Calculated properties

Crystal; Symmetry; Case; expt.; Theory; Remark; Result
CdNiC2O6; R-3; Co substituting for Ni, 1 in 7; -; DD-r2SCANH; -; "computed largest spacing between adjacent energy levels near the Fermi level 5.968 eV; computed E_LUMO − E_HOMO 5.968 eV; total spin moment ms of the cell 15 Bohr magnetons; largest single-site spin moment (m_max) 2.744 Bohr magnetons"
FeRbS2; C2/m; Cl_S (2-fold site), substitution level 1/20; -; HSE06; doubtful; "computed largest spacing between adjacent energy levels near the Fermi level 1.669 eV; computed E_LUMO − E_HOMO 1.669 eV"
InHBr; C2/m; -; -; r²SCAN; doubtful: it relaxed to a cell whose proportions differ from the given one's by over 8%; "computed largest spacing between adjacent energy levels near the Fermi level 2.617 eV; computed E_LUMO − E_HOMO 2.617 eV"
PbNiK2N6O12; Fm-3; -; -; DD-RSH-CAM; -; "computed largest spacing between adjacent energy levels near the Fermi level 5.366 eV; computed E_LUMO − E_HOMO 5.366 eV; largest single-site spin moment (m_max) 1.820 Bohr magnetons"
AlLaB2O6; R-3; S_O, 2.38% S substitution; -; PBEsol; doubtful: the cell isn't fully relaxed; "computed largest spacing between adjacent energy levels near the Fermi level 3.946 eV; computed E_LUMO − E_HOMO 3.946 eV"
MnCN2; R-3m; -; band gap = 3.4 eV (powder, 295 K, N K-edge X-ray emission and absorption); DD-PBE0; -; "computed largest spacing between adjacent energy levels near the Fermi level 2.698 eV; computed E_LUMO − E_HOMO 2.698 eV; largest single-site spin moment (m_max) 4.352 Bohr magnetons"
Ge4RuP4; P1; -; -; r2SCAN+D3(BJ); -; "computed largest spacing between adjacent energy levels near the Fermi level 1.305 eV; computed E_LUMO − E_HOMO 1.305 eV"
ZrS2; -; two-dimensional crystal; -; HSE06; -; "computed largest spacing between adjacent energy levels near the Fermi level 2.046 eV; computed E_LUMO − E_HOMO 2.046 eV"